- BaLa2Pt3Sn3 (R32): r2SCAN mean atomic volume 26.5 Å³ per atom
- Ta3WAs4 (C2): HSE06 mean atomic volume 16.8 Å³ per atom
- Na2HgSiS4 (I-42m), -3% axial strain in the [110] direction: HISS mean atomic volume 23.6 Å³ per atom
- BaZnGa2Mg (I-4m2): PBEsol mean atomic volume 23.0 Å³ per atom
- Rb3KI8 (Cm): vdW-DF3-opt2 mean atomic volume 48.1 Å³ per atom
- IBr3 (P-1): HSE06+D3 mean atomic volume 38.6 Å³ per atom
- germanium(IV) oxide (I-4m2): r2SCAN mean atomic volume 17.1 Å³ per atom; vs measured: GeO2 (P42/mnm): volume 9.22 Å³/atom (diffraction)
- SrNiAlGe2 (I4mm): r2SCAN mean atomic volume 19.1 Å³ per atom
- MgTaCu2 (Pmmm): LDA mean atomic volume 14.2 Å³ per atom
- Sb3AsN4O4 (P1): r2SCAN mean atomic volume 18.7 Å³ per atom
- Al2Sn2Se3S (Fmm2), -1.5% uniaxial strain along [010]: OFR2 mean atomic volume 24.8 Å³ per atom
- kotulskite (palladium monotelluride) (P6_3/mmc), ε_biax = +1% in the (0001) plane: N12 mean atomic volume 21.2 Å³ per atom; vs measured: unstrained PdTe (P63/mmc): volume 21.17 Å³/atom (diffraction)
- Sr4SbPBr2 (I-4m2), at 1 gigapascals: MACE-MPA-0 (machine-learned potential) mean atomic volume 33.8 Å³ per atom
- V3PtGeSi3 (P4mm): PBEsol mean atomic volume 13.2 Å³ per atom
- Zr2SSeTe2 (Imm2): MACE-MPA-0 (machine-learned potential) mean atomic volume 29.7 Å³ per atom
- Al2NP (P3m1): PET-OMat-S (machine-learned potential) mean atomic volume 15.2 Å³ per atom